First-principles data

[r2SCAN] InCuAl2O4 (space group P-6m2) (remark: without LO-TO splitting): highest phonon wavenumber at q = 0 (without LO–TO splitting) = 822 cm^-1
[PBE] In₃AsSb₂ (space group Imm2, #44), uniaxially strained by -1.5% along [100] (remark: without LO-TO splitting): highest phonon wavenumber at q = 0 (without LO–TO splitting) = 198 cm^-1
[PBEsol] Rb₄HgP₂ (space group R3̄m, #166), fixed K₄HgP₂ cell (remark: without LO-TO splitting): highest phonon wavenumber at q = 0 (without LO–TO splitting) = 342 cm^-1
[MACE-MPA-0+D3(BJ) (machine-learned potential)] tetragonal BaTiO₃, +1% (110) biaxial strain (remark: without LO-TO splitting): highest phonon wavenumber at q = 0 (without LO–TO splitting) = 534 cm^-1; vs experiment: unstrained BaTiO3 (tetragonal perovskite, P4mm): highest zone-centre phonon = 520 cm⁻¹ (powder, 300 K, Raman spectroscopy)
[rigid-ion Morse (force field)] Zr3GeO8 (space group Pmm2) (remark: doubtful: it relaxed to a cell whose proportions differ from the given one's by over 8%; without LO-TO splitting): highest phonon wavenumber at q = 0 (without LO–TO splitting) = 1085 cm^-1
[SevenNet-l3i5 (machine-learned potential)] Mo₃SiC₄ (space group P4̄3m, #215) (remark: without LO-TO splitting): highest phonon wavenumber at q = 0 (without LO–TO splitting) = 804 cm^-1
[SevenNet-0+D3(BJ) (machine-learned potential)] CaF₂ (space group Fm3̄m, #225), +2% biaxial strain in (001), no Poisson relaxation (remark: without LO-TO splitting): highest phonon wavenumber at q = 0 (without LO–TO splitting) = 300 cm^-1; vs experiment: unstrained CaF2 (fluorite, Fm-3m): highest zone-centre phonon = 320 cm⁻¹ (Raman spectroscopy)
[CHGNet 0.3.0 (machine-learned potential)] MoP (space group P6̄m2, #187) (remark: without LO-TO splitting): highest phonon wavenumber at q = 0 (without LO–TO splitting) = 271 cm^-1; vs experiment: highest zone-centre phonon = 409 cm⁻¹ (single crystal, Raman at room temperature)